First-principles data

According to PET-OMAD-S (machine-learned potential), AuZr2 (#139) has a frequency of the lowest Γ-point optical mode (negative values denote imaginary frequencies) of 88.06 cm⁻¹.
Experimentally, IrO2 (P42/mnm) has a volume of 10.68 Å³/atom (diffraction). According to SevenNet-0 (machine-learned potential), rutile iridium dioxide has a V/N of 11 A^3/atom.
According to MACE-MPA-0 (machine-learned potential), Pt2AgCu3 (#6) has a V/N of 14 A^3/atom.
At the DFT (PBEsol) level, Pt3Zn3Sn2 (Pmm2) (+1% uniaxial strain along [100]) shows a V/N of 16 A^3/atom.